How well do first-principles methods describe C6H3F3 (C2/c)?

Volume
- calculated, r2SCAN+D3(BJ): 10.72 Å³/atom
- calculated, PET-MAD-S 1.6+D3(BJ) (machine-learned potential): 10.79 Å³/atom
- calculated, r2SCAN+D3(BJ)+SOC: 10.71 Å³/atom
- calculated, r2SCAN+rVV10: 10.48 Å³/atom
- calculated, rVV10: 10.65 Å³/atom
- calculated, rev-vdW-DF2: 10.85 Å³/atom
- calculated, r2SCAN+D3(BJ)-ATM: 10.81 Å³/atom
- calculated, HSE06+D3(BJ): 11.3 Å³/atom
- calculated, r2SCAN+D4: 10.79 Å³/atom
- calculated, HSE06+D3: 11.06 Å³/atom
- experiment: 11.65 Å³/atom (233 K, diffraction)